When HgNi [Pm-3m] is calculated with PET-OMat-S (machine-learned potential) (remark: without LO-TO splitting), the highest zone-center phonon frequency is 170 cm⁻¹.
When titanium osmium germanide (TiOs2Ge) [Fm-3m, #225] is calculated with DFT (r2SCAN) (remark: without LO-TO splitting), the highest zone-center phonon frequency is 261 cm⁻¹.
We ran DFT (PBEsol) on Ba2RuRhPb2 [P-4m2] (remark: without LO-TO splitting) and found that its highest zone-center phonon frequency is 172 cm⁻¹.
When the Ba-Rh-Ga compound BaRhGa [P4/nmm, #129] is calculated with DFT (PBEsol) (remark: without LO-TO splitting), the highest zone-center phonon frequency is 228 cm⁻¹.
In the lab, ZnGeN2 (Pna21) shows a highest zone-centre phonon of 785.9 cm⁻¹ (single crystal, polarized micro-Raman). We ran DFT (r2SCAN) on ZnGeN2 [R3m, #160] (remark: without LO-TO splitting) and found that its highest zone-center phonon frequency is 793 cm⁻¹.
Experimentally, GaSe0.5S0.5 (alloy, layered hexagonal, P63/mmc) has a highest zone-centre phonon of 340 cm⁻¹ (Raman spectroscopy). When Ga2SeS [R3m, #160] is calculated with rVV10 (remark: without LO-TO splitting), the highest zone-center phonon frequency is 324 cm⁻¹.
When barium silver gold oxide (Ba2AgAuO4) [C2/m, #12] (shear strain of +1.12% between the [100] and [001] directions) is calculated with DFT (PBEsol) (remark: without LO-TO splitting), the highest zone-center phonon frequency is 558 cm⁻¹.
When Ga4PAs2Sb [R3m, #160] is calculated with MACE-MPA-0 (machine-learned potential) (remark: without LO-TO splitting), the highest zone-center phonon frequency is 346 cm⁻¹.
When Zn2CdHgS3Se [Pm] (-2.4% biaxial strain in the (001) plane) is calculated with hybrid DFT (HSE06) (remark: without LO-TO splitting), the highest zone-center phonon frequency is 322 cm⁻¹.
When FrCdCl3 [Pm-3m] is calculated with PET-MAD-S 1.6+D3(BJ) (machine-learned potential) (remark: without LO-TO splitting), the highest zone-center phonon frequency is 243 cm⁻¹.
When calcium aluminum tantalum oxide (Ca2AlTaO6) [Fm-3m, #225] (lattice fixed to that of Sr2AlTaO6) is calculated with DFT (PBEsol) (remark: without LO-TO splitting), the highest zone-center phonon frequency is 865 cm⁻¹.
When the Ca-Ni-Pt-In compound Ca2NiPtIn4 [Amm2, #38] is calculated with DFT (r2SCAN) (remark: without LO-TO splitting), the highest zone-center phonon frequency is 195 cm⁻¹.